Calculated properties

According to PBE, wurtzite ZnTe in P63mc (ε_biax = +2.4% in the (0001) plane) has a lowest optical phonon at the zone centre (negative if imaginary) of 34.97 cm⁻¹. According to r2SCAN, orthorhombic SnSi2O6 in C222 has a hole mass (harmonic mean over directions) of 1.954 m_e. At the PBE level, orthorhombic Zr2CO in Imma shows a formation energy of -1.79 eV per atom. According to PBE+rVV10L, PbAl2ZrO6 in Imm2 (-4.5% biaxial strain in the (010) plane) has a theoretical band gap of 2.32 eV. At the PBEsol level, tetragonal ZrHfPb2O6 in P4/mmm shows a formation energy of -2.55 eV per atom. At the GW (G0W0 from PBE) level, marcasite-type OsP2 in Pnnm (-1% uniaxial deformation along [100]) (remark: doubtful: the step to a band edge, which was taken from another method's bands, may not hold here) shows a theoretical band gap of 1.01 eV. Experimentally, OsP2 (Pnnm) has an optical gap of 1.2 eV (at 300 K, by optical reflectance, on a polycrystal). At the MACE-MPA-0 (machine-learned potential) level, Sc3In2N5 in I4/mmm shows a formation energy of -1.03 eV per atom. According to PBEsol, trigonal SnSi3O8 in P3 has a formation energy of -2.39 eV per atom.